MgCdPd3Si in R3m, +1.6% uniaxial strain along [1-100] by GGA-PBEsol → calculated Eg 0.0 eV
K2AuP in Cmcm by GGA-PBEsol (remark: without LO-TO splitting) → highest-frequency Γ mode without LO–TO splitting 321 cm-1
Sn2As2Te5 in P-3m1, +2% biaxial strain in the (0001) plane, other dimensions held by r²SCAN+rVV10 → lowest ω_opt(Γ) (< 0 if imaginary) -58.80 cm-1
AlGaPBi in Cc by DFT-LDA → volume 25 Å3/atom
Na2Li2CaP2 in R-3m by PET-MAD-S 1.6 (machine-learned potential) → lowest ω_opt(Γ) (< 0 if imaginary) 136.5 cm-1
CuO in P42/mmc, +1.2% uniaxial strain along [001] by r2SCAN meta-GGA → volume 11 Å3/atom; vs experimental value: unstrained CuO (C2/c): volume 10.13 Å³/atom (diffraction)
Cs3OI in Pm-3m by r²SCAN+D4 → volume 40 Å3/atom
CsLiCdS2 in I-4m2 by GGA-PBEsol → electron band mass 0.24 m₀
HgYOSe in C2 by MACE-MPA-0 (machine-learned potential) (remark: doubtful) → compression modulus 31 GPa
Cs2TeCl4I2 in I4/mmm, at 1.5 GPa by PET-OMat-S (machine-learned potential) → volume 35 Å3/atom
MnHgS2 in P3m1 by GGA-PBEsol → calculated Eg 0.0 eV
La3Si2N3O4 in I-4m2 by GGA-PBEsol → calculated direct band gap 1.776 eV